Simulation summary

titanium nitride (100) [Fm-3m] on a Cu2ZnSiTe4(001) [I-42m] substrate
functional: r2SCAN+rVV10 with HSE06 band edges
remark: this method failed a lab check: a barrier's change between two metals on one substrate
electron barrier: 0.0812 eV
hole barrier: 0.797 eV

InGaO3(10-12) [P63/mmc] on a lutetium nitride (100) [Fm-3m] substrate
functional: r2SCAN+rVV10 with HSE06 band edges
valence offset (film less substrate): -2.45 eV
conduction offset (film less substrate): -0.213 eV

chrome carbide (001) [Pnma]/magnesium(10-11) [P63/mmc] stack, lattice match 3
functional: r2SCAN+rVV10
work of separation: 2.53 J/m²
shortest distance across: 2.45 Å
contact potential: 0.925 eV

titanium(0001) [P63/mmc] on a gallium oxide (0001) [R-3c] substrate
functional: r2SCAN+rVV10 with HSE06 band edges
remark: this method failed a lab check: a barrier's change between two metals on one substrate
electron barrier: 0.463 eV
hole barrier: 4.17 eV

potassium nitrate (11-20) [R3m]/copper gallium diselenide (101) [I-42d] stack
functional: r2SCAN+rVV10
work of separation: 0.371 J/m²
shortest distance across: 2.07 Å
interface dipole: -1.83 eV

pyrochlore Y2Ti2O7 (Fd-3m)
functional: r²SCAN
energy of formation: -3.65 eV per atom
observed: formation enthalpy -3870 kJ/mol (powder, 298.15 K, oxide melt solution calorimetry)

scandium aluminate (100) [Pnma] on a barium titanate (010) [Amm2] substrate
functional: r2SCAN+rVV10 with HSE06 band edges
valence offset (film less substrate): -0.393 eV
conduction offset (film less substrate): 2.63 eV

ZnAlAsS (R3m), partner: Ag(001)
functional: r2SCAN+rVV10
work of adhesion to Ag(001) by r2SCAN+rVV10: 0.96 J/m²
wetting ratio with Ag(001) by r2SCAN+rVV10: 0.38
energy of the interface with Ag(001) by r2SCAN+rVV10: 1.10 J/m²

platinum ditelluride monolayer/titanium(0001)
functional: r2SCAN+rVV10
remark: the sheet didn't stay whole
unrelaxed work of separation: 2.25 J/m²
spacing: 2.38 Å
work function of the contact: 4.67 eV
change of vacuum level on adding the sheet: 0.00271 eV

molybdenum dioxide (100) [P42/mnm]/Sr3Sn2O7(100) [Cmcm] stack
functional: r2SCAN+rVV10
shortest distance across: 2.59 Å
interface dipole: 2.00 eV

titanium nitride (100) [Fm-3m]/KErS2(10-14) [R-3m] stack
functional: r2SCAN+rVV10
shortest distance across: 2.46 Å
interface dipole: 0.156 eV

tantalum(110) [Im-3m]/La2TiO5(100) [Pnma] stack
functional: r2SCAN+rVV10
remark: this method failed a lab check: work of separation
work of separation: 2.22 J/m²